- HgZnSeTe [R3m, No. 160], In(Zn) center, 1 in 7: HSE06 calculated E_gap (HOMO-LUMO) 0.000 eV, highest spin moment of any atom 0.090 μB
- Hf3C2N [Immm], (001) surface, 19.4 Å film: PBEsol γ_surf 4.27 J/m2
- cubic perovskite potassium manganese fluoride [Pm-3m, No. 221]: r2SCAN magnetic moment per atom 1.00 μ_B/atom
- chalcopyrite copper aluminum disulfide: PBE atomic volume 18.9 A^3/atom; vs experiment: volume 18.57 Å³/atom (diffraction)
- lead cadmium zinc selenide (PbCd2Zn3Se6) [Cm, No. 8]: PBE0 calculated band gap 2.70 eV
- IrNiSi [P-62m]: PBEsol atomic volume 12.1 A^3/atom
- WMoGeSi3 [Amm2], (010) surface, 6.8 Å film: PBEsol γ_surf 2.33 J/m2
- calcium magnesium antimonide (CaMg2Sb2) [P-3m1, No. 164], (10-11) surface, 7.1 Å film: r2SCAN electron affinity 3.69 eV
- Sb2SeTe2 [R3m, No. 160]: HSE06@PBE calculated largest spacing between adjacent energy levels near the Fermi level 0.236 eV, calculated E_gap (HOMO-LUMO) 0.236 eV; vs experiment: Sb2SeTe2 (R-3m): band gap 0.34 eV (296 K, optical transmission)
- C54 titanium disilicide, Sb(Si) center, under +2.4% of biaxial strain in the (001) plane, 6.25% Sb: r2SCAN density of states within about 0.4 eV of the Fermi energy 0.314 states/eV per atom
- Ti2WMoSi4 [Pmm2], Sb substituting for Si (next to 2 Mo, 6 Si, 3 Ti and 1 W), 6.25% Sb: PBEsol density of states within about 0.4 eV of the Fermi energy 0.510 states/eV per atom
- In2PAs [R-3m, No. 166]: PET-OMat-S (machine-learned potential) atomic volume 22.5 A^3/atom
- zinc-blende GaP [F-43m], (110) surface, 5.8 Å film: LDA (VWN) calculated minimum direct band gap 0.760 eV; vs experiment: bulk GaP (F-43m): smallest direct gap 2.78 eV (E0 end point of the alloy series)
- MoWPt4NiSi5 [Pm, No. 6]: AM05 (remark: doubtful: it includes the strain energy of another functional's geometry) E_f -0.50 eV per atom
- magnesium metavanadate (MgV2O6) [C2/m, No. 12], (010) surface, 5.2 Å film: PBE+U electron affinity 4.62 eV
- CaMnSi [P4/nmm], (100) surface, 3.9 Å film: LDA magnetic moment per atom 1.12 μ_B/atom
- Hf2S2TeSe [P3m1, No. 156], neutral V(S) center (site 4 of 4), 36-atom cell: PBE+D3(BJ) (remark: doubtful) density of states within about 0.4 eV of the Fermi energy 0.317 states/eV per atom
- InGaP2N4O2 [P1]: mBJ average electron effective mass 0.47 m₀
- GaAlN2 [P3m1]: PBEsol E_f -1.07 eV per atom
- PdSbSe [P213], neutral Se vacancy, 24-atom cell: AM05 density of states within about 0.4 eV of the Fermi energy 0.409 states/eV per atom
- Rb2Cd8As5P [Pm, No. 6]: SevenNet-l3i5 (machine-learned potential) modulus of rigidity (Hill average) 13.47 GPa, Young's modulus (Voigt–Reuss–Hill average) 34.97 GPa, highest Γ-point phonon frequency of the simulation cell 235.8 1/cm, mixing energy relative to RbCd4As3 and RbCd4P3 in the R-3m structure -0.445 meV/atom, Voigt-Reuss-Hill Poisson ratio ν_VRH 0.298, polycrystalline P-wave velocity 2.934 km/s
- AuCuSn2 intermetallic [P-3m1, No. 164], (10-10) surface, 14.7 Å film: PBEsol mean nearest-neighbour distance 2.645 Å, vertical distance between the film's topmost and bottommost nuclei 13.07 Å, shortest nearest-neighbor distance 2.602 Å
- 9R-zinc sulfide (11-20), 7.5 Å film: LDA mean nearest-neighbour distance 2.238 Å, vertical distance between the film's topmost and bottommost nuclei 5.969 Å, shortest nearest-neighbor distance 2.214 Å
- Ni2MnGa intermetallic [I4/mmm, No. 139], (100) surface, 5.6 Å film: PBEsol γ_surf 2.12 J/m2